First-principles data

Hf4BP3 (space group Pm-3m) was studied in r²SCAN, where its unit-cell edge length a equals 5.132 Å, its density ρ equals 10.05 g/cc, its average distance from each atom to its closest neighbor equals 2.566 Å, its smallest first-neighbour distance of phosphorus equals 2.566 Å and its longest P–X distance (X = first-shell neighbor) equals 2.566 Å. As measured, LiNbO3 (R3c) has a bulk modulus of 115.4 GPa (single crystal, 298 K, constant E, Reuss value from measured single-crystal elastic constants). LiNbO3 (space group C2/m) was studied in GGA-PBEsol, where its bulk modulus K equals 82 GPa. Within GGA-PBEsol, Mg3Nb6O11 (space group P-3m1) (biaxially strained by -0.75% in the (0001) plane) is found to have an elastic strain energy of 1.693 meV atom⁻¹ and an average of the two in-plane principal stresses (tension taken as positive) of -2.811 GPa. CeIrGe3 (space group I4mm) was studied in GGA-PBEsol, where its ΔHf equals -0.67 eV atom⁻¹. Measurements on unstrained AgF2 (alpha-AgF2, Pbca) find a band gap of 2.2 eV (ceramic, spectroscopic ellipsometry). AgF2 (space group Immm) (+3% biaxial strain in the (010) plane) was studied in HSE06+D3(BJ), where its theoretical band gap equals 0.00 eV. Within HISS, C14H18Ag2Cl4N2 (space group C2/m) (+3% biaxial strain in the (001) plane) (remark: doubtful) is found to have an average electron effective mass of 1.29 m0. Na2ZnSnSe4 (space group I-42m) (under an applied pressure of 4 GPa) was studied in evGW0@r2SCAN, where its theoretical band gap equals 2.88 eV. Ti3Ru2Cu (space group I4/mmm) (ordered I4/mmm structure with 67% unlike-atom pairs) was studied in rSCAN (remark: doubtful: it includes the strain energy of another functional's geometry), where its ΔHf equals -0.54 eV atom⁻¹. Pd2Au8InSn (space group P-1) (-2.25% biaxial strain in the (001) plane) was studied in GGA-PBEsol (remark: doubtful), where its elastic strain energy equals 6.878 meV atom⁻¹. CsPbGeO3F (space group P-6m2) was studied in HSE06, where its theoretical band gap equals 4.32 eV. Zr5Zn4Al (space group P4/mmm) was studied in r2SCAN+SOC, where its mean density of states in a window of roughly ±0.2 eV centred on EF equals 0.526 states/eV per atom. Within HSE06, WSe2F2 (space group Cmcm) is found to have a theoretical minimum direct band gap of 1.481 eV. Mo4RhPt (space group F-43m) (constrained to the Cr4RhPt lattice) was studied in GGA-PBEsol, where its mean density of states in a window of roughly ±0.2 eV centred on EF equals 0.641 states/eV per atom. Within LDA, Pb4CdSeTe4 (space group I4/mmm) (remark: doubtful) is found to have a harmonic mean of the directional hole effective masses of 0.155 m0. Within GGA-PBEsol, Mn3Fe2Co2 (space group Fmmm) (under an applied pressure of 3 GPa) is found to have a magnetization M of 1.46 μ_B/atom. Within GGA-PBEsol, AgCo5Al6 (space group Cmmm) is found to have a cell volume per atom of 12.0 Å³ per atom. Mg4SiGeO8 (space group F-43m) (+1.5% biaxial strain in the (001) plane, other dimensions held) was studied in HSE06, where its theoretical band gap equals 5.69 eV. Experiment gives Bi2Se2Te (alloy, R-3m) a band gap of 0.25 eV (ARPES at 10-80 K). skippenite (Bi2Se2Te) was studied in evGW0@r2SCAN, where its theoretical minimum direct band gap equals 1.102 eV. Experiment gives K4CdCl6 (R-3c) a = 11.87, c = 14.95 Å (diffraction) and a density of 2.655 g/cm³ (single crystal, 293 K, flotation). Within HSE06, K4CdCl6 (space group R-3c) is found to have a unit-cell edge length a of 12.24 Å, a unit cell dimension c of 15.04 Å, a density ρ of 2.458 g/cc, an average distance from each atom to its closest neighbor of 2.860 Å, a smallest first-neighbour distance of cadmium of 2.655 Å and a longest Cd–X distance (X = first-shell neighbor) of 2.655 Å. Ti5NbC2 (space group Pm) was studied in GFN1-xTB (tight binding) (remark: doubtful), where its cell volume per atom equals 13.2 Å³ per atom. Measurements on FeRh2Ge (L21 type, tetragonally distorted, I4/mmm) find a saturation moment per atom of 0.547 μB (77 K, in 3 kOe field, may be unsaturated). Within LDA, FeRh2Ge (space group Fm-3m) is found to have a magnetization M of 0.84 μ_B/atom. CdSnBr6 (space group R-3) was studied in PET-OMAD-S (machine-learned potential) (remark: without LO-TO splitting), where its ω_max(Γ) equals 191 1/cm. Within MACE-MPA-0 (machine-learned potential), Co5Pt2PdNi2 (space group P4/mmm) is found to have a ΔHf of 0.01 eV atom⁻¹. ZnZrF6 (space group P-31c) was studied in r²SCAN, where its ΔHf equals -3.49 eV atom⁻¹. Si3Sb4 (space group P-43m) was studied in SCAN, where its mean density of states in a window of roughly ±0.2 eV centred on EF equals 0.124 states/eV per atom. CSe2 (space group Cmce) (at 3 GPa) was studied in HLE16, where its average electron effective mass equals 1.00 m0. Within HSE06, Al3B5P5As3 (space group P3m1) is found to have a theoretical band gap of 0.34 eV. Sr2Pd2Ag (space group C2/c) was studied in GGA-PBEsol, where its bulk modulus K equals 58 GPa. Ca2Nb2O7 (space group C2/m) (+2% biaxial strain in the (001) plane, other dimensions held) was studied in r²SCAN, where its average distance from each atom to its closest neighbor equals 1.952 Å, its smallest first-neighbour distance of oxygen equals 1.839 Å and its longest O–X distance (X = first-shell neighbor) equals 1.932 Å. Within r²SCAN, TiNb2 (space group Cmcm) (biaxially strained by -2% in the (100) plane) is found to have a mean density of states in a window of roughly ±0.2 eV centred on EF of 1.355 states/eV per atom, an elastic strain energy of 8.653 meV atom⁻¹ and an average of the two in-plane principal stresses (tension taken as positive) of -3.997 GPa. Within r2SCAN+rVV10, Pd2As (space group Cmc21) (-3.6% biaxial strain in the (001) plane) is found to have a mean density of states in a window of roughly ±0.4 eV centred on EF of 0.358 states/eV per atom. Experimentally, BaMoO4 (I41/a) has an optical gap of 4.5 eV (scheelite, powder, ball-milled 5 h at 500 rpm, crystallite size 24 nm, UV-Vis absorption). tetragonal BaMoO4 was studied in HSE06, where its theoretical band gap equals 5.71 eV.